Computed values

Compound & Symmetry & Case & Method & Remark & Result & expt. \\
\hline
Sc$_{7}$GaN$_{8}$ & Cmmm & - & PET-OMAD-S (machine-learned potential) & - & G$_{H}$ 149.7 GPa; VRH Young's modulus 356.2 GPa & - \\
Sc$_{3}$PbC & Pm-3m & - & PBE & - & enthalpy of formation -0.73 eV atom⁻¹ & - \\
CdIn2O4 & Imma & - & PBEsol & - & a-axis lattice constant 6.376 Å; unit-cell edge length b 6.576 Å; c-axis lattice parameter 9.236 Å; density ρ 6.964 g/cm³; average nearest-neighbour interatomic distance 2.121 Å; shortest bond length from Cd to its first coordination sphere 2.273 Å & CdIn2O4 (spinel, Fd-3m): density = 6.92 g/cm³ (powder) \\
SnSi$_{11}$ & C222 & -0.8% (001) biaxial strain & GFN1-xTB (tight binding) & - & volume 17.0 Å³/atom & - \\
ScCoTeSe & P3m1 & - & LDA & - & enthalpy of formation -0.84 eV atom⁻¹ & - \\
In$_{2}$PAs & P-4m2 & [001] axis strained by +2.25%, remaining dimensions unchanged & B3LYP & - & calculated band gap E$_{g}$ 0.92 eV & - \\
Nb$_{2}$WMoS$_{8}$ & Pmm2 & -1% (010) biaxial strain & r2SCAN+D3(BJ) & - & volume 18.4 Å³/atom & - \\
Ti$_{2}$VCN$_{2}$ & C2/m & (100) biaxial strain, ε$_{∥}$ = -1.5%, ε$_{⊥}$ = 0 & PBEsol & doubtful & energy difference ΔE with respect to the unstrained lattice 9.611 meV atom⁻¹ & - \\
ZrSn$_{3}$S$_{8}$ & R-3m & -0.75% (0001) biaxial strain & PBE & - & volume 24.2 Å³/atom & - \\
Li4SnO4 & P-1 & - & PBE0@PBE & - & calculated band gap E$_{g}$ 4.92 eV & - \\
PtRu$_{2}$CoSi$_{4}$ & Pm & - & LDA & - & net magnetic moment μ 0.01 Bohr magnetons per atom & - \\
TaNbO5 & Pm & +1.5% uniaxial strain along [001] & MACE-MPA-0 (machine-learned potential) & doubtful & energy difference ΔE with respect to the unstrained lattice 1.211 meV atom⁻¹; tension-positive uniaxial stress 1.705 GPa & - \\
LiCoF$_{4}$ & P2$_{1}$/c & uniaxial strain ε = -3% along [100] & r2SCAN & not the ground state & maximum local spin moment 3.050 Bohr magnetons; energy difference ΔE with respect to the unstrained lattice 1.894 meV atom⁻¹; tension-positive uniaxial stress -1.988 GPa & unstrained LiCoF4 (P21/c): ordered moment = 3.62 μB (for Co, 2 K, neutron powder diffraction) \\
BaSrBi$_{4}$O$_{12}$ & P2/m & - & MACE-MPA-0 (machine-learned potential) & - & frequency of the lowest Γ-point optical mode (negative values denote imaginary frequencies) 41.95 1/cm & - \\
CdHg$_{5}$S$_{6}$ & Pm & -2.25% (001) biaxial strain & PET-OMat-S (machine-learned potential) & - & energy difference ΔE with respect to the unstrained lattice 7.565 meV atom⁻¹; mean in-plane stress (negative in compression) -2.014 GPa & - \\
LiLaTi$_{2}$O$_{6}$ & I-42m & at a pressure of 1.5 GPa & PBE & - & relative volume change -0.924 % & - \\
RbKMnF$_{4}$ & I4mm & - & LDA & - & hole eff. mass (directional harmonic avg.) 1.248 m_0; maximum local spin moment 4.873 Bohr magnetons & - \\
HfZrGe2O8 & I-4m2 & - & LDA & doubtful: it includes the strain energy of another functional's geometry & enthalpy of formation -2.93 eV atom⁻¹ & - \\
Pt$_{2}$GaSb & Pmn2$_{1}$ & - & SevenNet-0 (machine-learned potential) & - & frequency of the lowest Γ-point optical mode (negative values denote imaginary frequencies) 48.56 1/cm & - \\
vaterite calcium carbonate (Ama2 model) & - & +2% (001) biaxial strain & SCAN & doubtful & hole eff. mass (directional harmonic avg.) 2.991 m_0 & - \\
MgCdSn2O6 & Cm & -1% uniaxial strain along [100] & PBE & - & energy difference ΔE with respect to the unstrained lattice 0.328 meV atom⁻¹; tension-positive uniaxial stress -0.643 GPa & - \\
MoReS$_{2}$Se$_{2}$ & P-6m2 & +1.5% (0001) biaxial strain & r2SCAN+D3(BJ) & - & volume 19.0 Å³/atom & - \\
GeSi$_{3}$C$_{3}$Sn & P3m1 & - & rev-vdW-DF2 & - & a-axis lattice constant 3.092 Å; c-axis lattice parameter 13.76 Å; density ρ 4.540 g/cm³; average nearest-neighbour interatomic distance 2.010 Å; shortest bond length from Ge to its first coordination sphere 2.498 Å; longest Ge–neighbour distance in the first coordination sphere 2.498 Å & - \\
nickel chloride & - & sheet & SCAN & - & net magnetic moment μ 0.67 Bohr magnetons per atom & - \\